Calculated properties

Task: estimate the PBE result for tetragonal BeZnO2 [No. 92].
Answer: computed direct gap E_g^dir 2.71 eV

Task: estimate the r2SCAN result for TlNbS3 [P63mc].
Answer: ΔH_f -0.85 eV per atom

Task: estimate the r2SCAN+rVV10 result for monoclinic RhBi2S4Cl [No. 12].
Answer: density 6.42 g/cm^3, formation energy with respect to competing phases 36 meV per atom and cohesive energy (E_coh) 3.69 eV per atom

Q: What does the free ion's multiplets give for tetragonal Na2AcCmPo4 [No. 119]?
A: The 300 K effective moment of the f-block ion in the free-ion limit is 7.7 Bohr magnetons.

Task: estimate the a Pourbaix diagram (r2SCAN+rVV10, with tabulated energies of ions and oxides) result for trigonal Au3CsTe2 [No. 164].
Answer: maximum fraction of atoms other than O and H dissolved or released as gas at pH 1 between −0.7 and 0.7 V 50 %, V(O-containing solid products)/V(parent) at maximum ΔG_pbx over −0.7 to 0.7 V, pH 1 0.0 and highest energy above the Pourbaix hull at pH 1 for potentials from −0.7 to 0.7 V 0.70 eV per atom

Q: What does rev-vdW-DF2 give for cubic Ga6RuY2 [No. 225]?
A: The density is 6.95 g/cm^3, the formation energy with respect to competing phases is 22 meV per atom and the DOS at E_F is 0.54 per eV per atom.

Q: What does r2SCAN give for RbMgBr3 [P4/mbm]?
A: The computed E_gap is 3.74 eV.

Task: estimate the r2SCAN result for Ni(OH)2 [P-3m1].
Answer: ΔH_f -1.10 eV per atom
Experiment gives Ni(OH)2 (P-3m1) a formation enthalpy of -129.1 kcal/mol (298 K, EMF and calorimetry).

Q: What does r2SCAN+rVV10 give for rhombohedral LuHoS3 [No. 146]?
A: The formation energy with respect to competing phases is 30 meV per atom.

Q: What does r2SCAN+D4 give for monoclinic SBrF6B [No. 8]?
A: The average volume per atom is 16.2 Å3/atom.

Task: estimate the derived from G₀W₀@HSE06 result for tetragonal PdBa4H2F6 [No. 139].
Answer: band gap increase from HSE06 to G0W0 0.78 eV

Task: estimate the r2SCAN+rVV10 result for triclinic GaH2Br5 [No. 1].
Answer: computed E_gap 3.86 eV

Q: What does r2SCAN give for hexagonal Zn4NiY [No. 187]?
A: The magnetization M is 0.00 μ_B/atom.

Q: What does HSE06 give for cubic PbI2 [No. 227]?
A: The computed E_gap is 3.37 eV.
In experiments on PbI2 (P-3m1), the band gap is 2.5 eV.

Q: What does LDA against the same mixture give for TlHgF3 [Pm-3m] (compare: mixture)?
A: The energy above the competing phase assemblage in the local-density approximation is 92 meV per atom.

Q: What does HSEsol give for orthorhombic La3SbSe3 [No. 62]?
A: The computed E_gap is 0.73 eV.